LAK predicts that MgSc2Si2 [P4/mbm] has a reflectivity at 589 nm of 52.81 %, a real part of the complex refractive index at 589 nm of 3.726, an Im(ñ) at 589 nm of 3.041, a real part of the complex refractive index at 193 nm of 1.535 and an Im(ñ) at 193 nm of 2.229. Measurements on LaNbO4 (C2/c) find an optical gap of 4.35 eV (from a fit that allows for excitons, at an unstated temperature, by diffuse reflectance, on a powder). r²SCAN0 gives t-LaNbO4 a calculated largest gap near EF of 6.879 eV and a calculated HOMO-LUMO gap of 6.879 eV. SevenNet-l3i5 (machine-learned potential) predicts that a neutral Cr vacancy (next to 4 Cr and 4 V) in VCr3 [Cmcm] (32-atom cell, V-rich) has a defect formation energy of 2.4 eV. PET-OMAD-S (machine-learned potential) gives a Sn_Sb center in tetragonal ordered SrPd2P1.5Sb0.5 [P-4m2, tetragonal] (1 in 4) a substitutional energy of -0.1 eV.